1. orthorhombic CV₂ (Pbcn, No. 60): DFT (PBE) formation energy -0.49 eV/atom; vs lab value: CV2 (phase not stated): formation enthalpy = -147.5 kJ/mol, or -0.5096 eV/atom (298 K)
2. orthorhombic Cu₂S₄SnTl₂ (Ibam, No. 72): DFT (r2SCAN) formation energy -0.41 eV/atom
3. LuNi2B2C (I4/mmm): optB86b-vdW formation energy -0.53 eV/atom
4. orthorhombic Ag₂GeS₃ (Cmc2₁, No. 36): LAK formation energy -0.38 eV/atom; vs lab value: formation enthalpy = -198 kJ/mol (298 K, EMF)
5. C14 Al₂Zr: BEEF-vdW, with its ensemble's spread formation energy -0.56 eV/atom; vs lab value: formation enthalpy = -147 kJ/mol (give or take 0.024, at 298 K, from a review of thermodynamic studies)
6. Ta5Ge3 (I4/mcm): OFR2 formation energy -0.38 eV/atom
7. hexagonal Hf₅Sn₃ (P6₃/mcm, No. 193): r²SCAN0 formation energy -0.50 eV/atom
8. aragonite-type BaCO₃: PET-OMATPES (a learned potential that was trained on r²SCAN), at its own relaxed structure and not DFT's formation energy -2.43 eV/atom; vs lab value: formation enthalpy = -1216 kJ/mol, or -2.521 eV/atom (298 K)
9. perovskite BaS₃Zr (Pnma, No. 62): vdW-DF-cx formation energy -1.97 eV/atom
10. tetragonal InLa₄S₉Sb (P4₁2₁2, No. 92): HSE06+D3 formation energy -1.89 eV/atom
11. 1T-Se₂Sn: HSE06, corrected for spin-orbit coupling formation energy -0.39 eV/atom; vs lab value: formation enthalpy = -124.7 kJ/mol (298 K)
12. monoclinic B₃HLiNaO₈Si (P2₁/c, No. 14): optB88-vdW formation energy -2.51 eV/atom
13. CuAl2O4 (Fd-3m): vdW-DF2 formation energy -2.58 eV/atom; vs lab value: formation enthalpy = -2.6984 eV/atom (298 K)
14. perite (BiClO₂Pb): rVV10 formation energy -1.46 eV/atom
15. tetragonal B₄Y (P4/mbm, No. 127): revTPSS formation energy -0.65 eV/atom; vs lab value: formation enthalpy = -261.7 kJ/mol (UB4 type, 298 K, reaction calorimetry with Pt)
16. monoclinic AsCs₃Nb₂Se₁₁ (Cc, No. 9): BEEF-vdW formation energy -0.78 eV/atom